{"formula": "ZrO2", "sg": "Pca21", "xc": "DFT (PBE)", "lattice constant a [Å]": 5.309, "lattice constant b [Å]": 5.085, "lattice constant c [Å]": 5.114, "density [g/cm³]": 5.928, "mean distance to the nearest neighbour [Å]": 2.070, "shortest distance between two atoms [Å]": 2.040, "experiment": "a = 5.26, b = 5.068, c = 5.077 Å (diffraction, on the paper's own axes); ZrO2 (phase not stated): density = 6.1 g/cm³ (structural zirconia ceramic)"}